Computed values

formula & space group & case & functional & volume [Å³ per atom] & experiment \\
\hline
trigonal SiBiTe$_3$ & P$\bar{3}$1m & - & r2SCAN+rVV10 & 33.8 & - \\
tetragonal Pb$_2$TiNbO$_6$ & P4/mmm & - & PET-OMat-S (machine-learned potential) & 13.3 & - \\
cubic BaF2 & Fm-3m & +0.8% biaxial strain in the (110) plane & PBEsol & 19.7 & unstrained BaF2 (Fm-3m): volume = 19.86 Å³/atom (diffraction) \\
BeZn4S3Te2 & R3m & -1% biaxial strain in the (10-10) plane & r2SCAN & 21.8 & - \\
tetragonal Ta$_2$Mo$_3$IrAl$_2$ & P4mm & - & r2SCAN & 15.8 & - \\
orthorhombic TaW$_2$ & Cmcm & - & PET-OMAD-S (machine-learned potential) & 16.3 & - \\
trigonal GeSn$_2$S$_5$Se & P3m1 & - & HSE06+D3(BJ) & 21.2 & - \\
Mg2Zn2S3Se & P3m1 & - & PBEsol & 21.7 & - \\